Task: estimate the DFT-HSE06 result for B<sub>3</sub>CrGa<sub>2</sub>O<sub>9</sub> (C2/c).
Answer: atomic volume 8.6 A^3/atom

Task: estimate the DFT-r2SCAN result for Ga<sub>3</sub>NO<sub>3</sub> (R-3m).
Answer: atomic volume 10.3 A^3/atom

Q: What does DFT-r2SCAN give for NaO<sub>4</sub>ScSn (Pmc2<sub>1</sub>)?
A: The atomic volume is 11.9 A^3/atom.

Q: What does DFT-r2SCAN give for Eu<sub>4</sub>N<sub>4</sub>Zr (C2/c)?
A: The atomic volume is 17.3 A^3/atom.

Task: estimate the DFT-r2SCAN result for As<sub>2</sub>GeK<sub>2</sub> (Ibam).
Answer: atomic volume 30.9 A^3/atom
In the lab, it shows a volume of 30.58 Å³/atom (diffraction).

Q: What does r2SCAN+rVV10 give for LiBiSeI2 (P3c1)?
A: The atomic volume is 34.3 A^3/atom.

Q: What does r2SCAN+U give for Cs<sub>2</sub>La<sub>2</sub>O<sub>10</sub>Ti<sub>3</sub> (I4/mmm)?
A: The atomic volume is 14.6 A^3/atom.

Task: estimate the r2SCAN+rVV10 result for O<sub>16</sub>Os<sub>2</sub>Sn<sub>3</sub>Ti<sub>3</sub> (Pmm2).
Answer: atomic volume 11.1 A^3/atom

Q: What does DFT-r2SCAN give for C<sub>2</sub>Os<sub>2</sub>W (P6<sub>3</sub>/mmc)?
A: The atomic volume is 11.0 A^3/atom.

Q: What does r2SCAN+U give for BiFeO<sub>4</sub> (P2/c)?
A: The atomic volume is 14.1 A^3/atom.

Task: estimate the r2SCAN+rVV10 result for O<sub>6</sub>V<sub>2</sub>Zn (P4<sub>2</sub>/mnm).
Answer: atomic volume 9.8 A^3/atom
In experiments on O6V2Zn (C2), the volume is 11.07 Å³/atom (diffraction).

Q: What does r2SCAN+rVV10 give for SbSe<sub>5</sub>W<sub>3</sub> (Cm)?
A: The atomic volume is 21.2 A^3/atom.